DFT results

* WSeTe, 2D sheet: DFT-HSE06 calculated lowest direct band-gap energy E_dir 1.949 eV
* SnS2 (tin disulfide) (space group Fd-3m, no. 227), +2% strain along the [110] axis, no transverse cell relaxation: revTPSS calculated lowest direct band-gap energy E_dir 1.327 eV; vs measured: unstrained SnS2 (P-3m1): smallest direct gap = 2.88 eV (optical measurement)
* RbSnBr2I (space group P4/mmm, no. 123): PBE+D3(BJ) calculated lowest direct band-gap energy E_dir 0.152 eV
* Bi2SeTe2, 2D sheet: revPBE calculated lowest direct band-gap energy E_dir 1.206 eV